Calculations on arsenolite (As4O6) [Fd-3m] with r2SCAN+rVV10, harmonic yield a r2SCAN frequency of the lowest optical mode at Γ (negative values denote imaginary frequencies) of 83 cm⁻¹, a max. phonon frequency at q = 0 (r2SCAN, without NAC) of 784 cm⁻¹, a lowest cell-doubling phonon frequency (r2SCAN, negative if imaginary) of 32 cm⁻¹, a frequency of the most unstable phonon mode from r2SCAN (negative, or 0 if all modes are stable) of 0 cm⁻¹, a maximum phonon frequency (r2SCAN) of 844 cm⁻¹ and a mean vibrational frequency from the r²SCAN functional of 359 cm⁻¹. When As4O6 (P21/c) is measured, the highest zone-centre phonon is 814 cm⁻¹ (Raman).
Calculations on KAuCO3 [Pmma] with r2SCAN+rVV10, harmonic yield a r2SCAN frequency of the lowest optical mode at Γ (negative values denote imaginary frequencies) of 20 cm⁻¹, a max. phonon frequency at q = 0 (r2SCAN, without NAC) of 1612 cm⁻¹, a lowest cell-doubling phonon frequency (r2SCAN, negative if imaginary) of -40 cm⁻¹, a frequency of the most unstable phonon mode from r2SCAN (negative, or 0 if all modes are stable) of -40 cm⁻¹ and a maximum phonon frequency (r2SCAN) of 1632 cm⁻¹.